Benchmark for tetragonal TlInSe2 (I4/mcm)

C33: calculated: r²SCAN 80.3 GPa; r2SCAN+rVV10 85.8 GPa; HSE06 77.3 GPa; PBE 67.9 GPa; LAK 74.7 GPa; vdW-DF-cx 79.8 GPa; r2SCAN0 85.8 GPa; PET-OMAD-S (machine-learned potential) 75.69 GPa; MS2 77.1 GPa; r2SCANh 82.9 GPa; LDA 85.54 GPa; PBE0 78.6 GPa; PBEsol 78.83 GPa; vdW-DF2 60.7 GPa | experiment: 83.54 GPa (single crystal, ultrasonic pulse-echo overlap)
Direct gap: calculated: HSE06 1.11 eV; evGW0, on the r2SCAN+rVV10 structure 1.63 eV; PBE0 1.85 eV; GW (G₀W₀@r2SCAN) 1.55 eV; LDA (VWN) 0.53 eV; PBE 0.74 eV; optB88-vdW 0.69 eV; GW (G₀W₀@PBE) 1.35 eV; revTPSS 0.62 eV; AM05 0.54 eV; r2SCAN, corrected for spin-orbit coupling 0.82 eV; mBJ 1.36 eV; PBEsol 0.40 eV; G₀W₀@r2SCAN, on the r2SCAN+rVV10 structure 1.55 eV | experiment: 1.36 eV (smallest direct gap, TlSe type, single crystal, forbidden direct transition, extrapolated to zero pressure, optical absorption)
C13: calculated: HSE06 11.9 GPa; SCAN 15.8 GPa; PET-OMAD-S (machine-learned potential) 13.78 GPa; vdW-DF2 11.7 GPa; optB86b-vdW 16.9 GPa; BEEF-vdW 10.7 GPa; r²SCAN 14.94 GPa; revTPSS 15.3 GPa; PBE+D3 16.3 GPa; LDA 22.1 GPa; r2SCAN0 14.6 GPa; PBEsol 17.51 GPa; PBE 11.3 GPa; PBE0 12.4 GPa | experiment: 8.93 GPa (single crystal, ultrasonic pulse-echo overlap)
Volume: calculated: PBE0 29.02 Å³/atom; PBE 29.82 Å³/atom; optB86b-vdW 28.02 Å³/atom; vdW-DF3-opt2 27.94 Å³/atom; PET-OMAD-S (machine-learned potential) 27.13 Å³/atom; LDA 26.04 Å³/atom; HSEsol 27.33 Å³/atom; MACE-MPA-0 (machine-learned potential) 30.19 Å³/atom; PET-OMat-S (machine-learned potential) 29.85 Å³/atom; HSE06 29.11 Å³/atom; vdW-DF2 32.78 Å³/atom; PBEsol 27.15 Å³/atom; r²SCAN 28.85 Å³/atom; B3LYP 31.94 Å³/atom | experiment: 27.77 Å³/atom (diffraction); 27.90 Å³/atom (diffraction)
C44: calculated: optB88-vdW 11.8 GPa; LAK 7.4 GPa; revTPSS 15.2 GPa; LDA 15.3 GPa; r²SCAN 11.7 GPa; PBEsol 12.93 GPa; HSE06 9.4 GPa; SCAN 11.6 GPa; PET-OMAD-S (machine-learned potential) 12.37 GPa; PBE0 9.9 GPa; HSE06+D3 16.4 GPa; r2SCAN+rVV10 14.3 GPa; PBE 8.4 GPa; vdW-DF-cx 14.8 GPa | experiment: 11.88 GPa (single crystal, ultrasonic pulse-echo overlap)
Density: calculated: rev-vdW-DF2 7.02 g/cm³; optB86b-vdW 7.07 g/cm³; PBE 6.64 g/cm³; LAK 6.34 g/cm³; PBEsol 7.29 g/cm³; r²SCAN 6.865 g/cm³; r2SCAN+rVV10 7.11 g/cm³; HSE06 6.8 g/cm³; HSEsol 7.25 g/cm³ | experiment: 7.18 g/cm³ (tetragonal, single crystal, 293 K)
Lattice constant c: calculated: revPBE 7.057 Å; LAK 7.04 Å; PBE 6.968 Å; rev-vdW-DF2 6.909 Å; optB88-vdW 6.953 Å; PBE0 6.909 Å; LDA 6.725 Å; r²SCAN 6.905 Å; vdW-DF-cx 6.85 Å; HSE06 6.913 Å; revTPSS 6.85 Å; BLYP 7.156 Å; AM05 6.843 Å; PBEsol 6.814 Å | experiment: 6.833 Å (diffraction); 6.847 Å; 6.844 Å (TlSe type, 298 K, X-ray powder diffraction)
Pressure slope of the gap: calculated: r2SCAN+rVV10 -84.6 meV/GPa | experiment: -148 meV/GPa (TlSe type, single crystal, indirect gap, optical absorption)
Band gap: calculated: GW (G₀W₀@r2SCAN) 1.55 eV; GW (G₀W₀@PBEsol) 1.09 eV; PBE0, on the r2SCAN+rVV10 structure 1.71 eV; PBEsol with ACBN0's U's, on the r2SCAN+rVV10 structure 1.20 eV; PBEsol 0.40 eV; r²SCAN 1.04 eV; HSE06, on the r2SCAN+rVV10 structure 1.10 eV; revPBE+D3 0.58 eV; mBJ 1.36 eV; HSE06 1.11 eV; LDA 0.22 eV; r2SCAN, corrected for spin-orbit coupling 0.82 eV; vdW-DF-cx 0.49 eV; MS2 0.75 eV | experiment: 1.21 eV (single crystal, indirect); 1.22 eV (single crystal, 300 K, indirect); 1.2 eV (indirect)
Lattice constant a: calculated: MS2 8.073 Å; vdW-DF2 8.527 Å; PBE+D3 8.035 Å; r2SCAN0 8.163 Å; PBEsol 7.987 Å; r2SCAN+D3 8.08 Å; PBE0 8.198 Å; PBE 8.275 Å; HSE06 8.209 Å; B3LYP 8.506 Å; r²SCAN 8.177 Å; vdW-DF-cx 7.984 Å; LDA 7.86 Å; AM05 8.087 Å | experiment: 8.075 Å; 8.084 Å (TlSe type, 298 K, X-ray powder diffraction)